PET-MAD-S 1.6 (machine-learned potential) gives Mg5In2 intermetallic (C2/m, No. 12) (remark: doubtful) an enthalpy of formation of -0.14 eV atom⁻¹. PBE+D3(BJ) gives SnSiS2Se2 (Pm) an enthalpy of formation of -0.44 eV atom⁻¹. MACE-MPA-0 (machine-learned potential) gives Y2Fe3CoB4 (C222) an enthalpy of formation of -0.48 eV atom⁻¹. DFT (PBEsol) predicts that D03 Fe3Co has an enthalpy of formation of -0.02 eV atom⁻¹. PET-MAD-S 1.6 (machine-learned potential) predicts that SnGe2STe2 (Cm, No. 8) has an enthalpy of formation of -0.15 eV atom⁻¹. rVV10 predicts that SnPbGe2Se3S (Cm) has an enthalpy of formation of -0.41 eV atom⁻¹. DFT (r2SCAN) gives TiGe2SiO8 (Pmmn) an enthalpy of formation of -2.45 eV atom⁻¹. rSCAN predicts that the barium titanium tin oxide Ba2TiSnO6 (P4/mmm, No. 123) (remark: doubtful: it includes the strain energy of another functional's geometry) has an enthalpy of formation of -2.95 eV atom⁻¹. SevenNet-0 (machine-learned potential) gives VPtNi (Imm2) an enthalpy of formation of -0.44 eV atom⁻¹. SCAN predicts that CdZn4Se5 (R3m) (remark: doubtful: it includes the strain energy of another functional's geometry) has an enthalpy of formation of -0.74 eV atom⁻¹. DFT (r2SCAN) predicts that Mg3Zn3SSe5 (Cm, No. 8) (remark: doubtful: it includes the strain energy of another functional's geometry) has an enthalpy of formation of -1.15 eV atom⁻¹. DFT (PBEsol) gives Ga3Al3Sb2P4 (Cm) an enthalpy of formation of -0.33 eV atom⁻¹. PW91 predicts that the aluminum indium gallium sulfide AlInGa2S6 (R3, No. 146) has an enthalpy of formation of -0.64 eV atom⁻¹. DFT (PBEsol) predicts that CuInSe2 (P3m1) has an enthalpy of formation of -0.35 eV atom⁻¹. Measurements on CuInSe2 (I-42d) find a formation enthalpy of -200 kJ/mol, or -0.52 eV/atom. DFT (PBE) gives GeSi3C3Sn (P3m1, No. 156) an enthalpy of formation of 0.39 eV atom⁻¹. r2SCAN+D3(BJ) predicts that Sb4S3Se3 (P2_1/m, No. 11) has an enthalpy of formation of -0.33 eV atom⁻¹. DFT (PBEsol) gives Pb3SeTe2 (P-3m1, No. 164) an enthalpy of formation of -0.42 eV atom⁻¹. DFT (PBEsol) gives the silver gallium oxide AgGaO2 (I-42d, No. 122) an enthalpy of formation of -1.20 eV atom⁻¹. rev-vdW-DF2 predicts that the lead zirconium bromide PbZrBr6 (P312, No. 149) has an enthalpy of formation of -1.48 eV atom⁻¹. DFT (PBEsol) gives the lanthanum hydride LaH3 (Fm-3m, No. 225) an enthalpy of formation of -0.65 eV atom⁻¹. SevenNet-0+D3(BJ) (machine-learned potential) predicts that the magnesium cadmium chloride Mg2CdCl6 (P-31m, No. 162) has an enthalpy of formation of -1.78 eV atom⁻¹. PET-OMat-S (machine-learned potential) gives δ-GaSe (remark: doubtful: it includes the strain energy of another functional's geometry) an enthalpy of formation of -0.57 eV atom⁻¹. As measured, GaSe (phase not stated) has a formation enthalpy of -38 kcal/mol (298 K). DFT (LDA) gives a two-dimensional crystal of InB2N3 (R-3c, No. 167) (layer number N = 1) (remark: doubtful: it includes the strain energy of another functional's geometry) an enthalpy of formation of -0.85 eV atom⁻¹. DFT (PBE) predicts that PtNiGeSi (Pmn2_1, No. 31) (remark: doubtful: it includes the strain energy of another functional's geometry) has an enthalpy of formation of -0.44 eV atom⁻¹. DFT (r2SCAN) gives the tantalum niobium phosphide TaNbP2 (Cm, No. 8) an enthalpy of formation of -1.06 eV atom⁻¹. DFT (LDA) gives hexagonal NbSi2 (remark: doubtful: it includes the strain energy of another functional's geometry) an enthalpy of formation of -0.64 eV atom⁻¹. Experiment gives it a formation enthalpy of -161 kJ/mol (give or take 0.017, at 298 K). PBE+D3 gives the magnesium cadmium tin oxide MgCdSn2O6 (R3, No. 146) (remark: doubtful: it includes the strain energy of another functional's geometry) an enthalpy of formation of -1.80 eV atom⁻¹. DFT (r2SCAN) predicts that the sodium iodide NaI (Fm-3m, No. 225) (remark: doubtful: it includes the strain energy of another functional's geometry) has an enthalpy of formation of -1.61 eV atom⁻¹. Measurements on it find a formation enthalpy of -69 kcal/mol (rock salt). DFT (PBE) gives Co2Cu intermetallic (P-3m1, No. 164) (remark: doubtful: it includes the strain energy of another functional's geometry) an enthalpy of formation of 0.09 eV atom⁻¹. DFT (r2SCAN) predicts that the tantalum niobium nitride TaNb5N6 (P-6m2, No. 187) has an enthalpy of formation of -1.38 eV atom⁻¹. DFT (PBEsol) predicts that TaNb2Co8Al intermetallic (Cm, No. 8) has an enthalpy of formation of -0.28 eV atom⁻¹. PET-OMat-S (machine-learned potential) predicts that Na3I2Br (P-6m2, No. 187) has an enthalpy of formation of -1.44 eV atom⁻¹.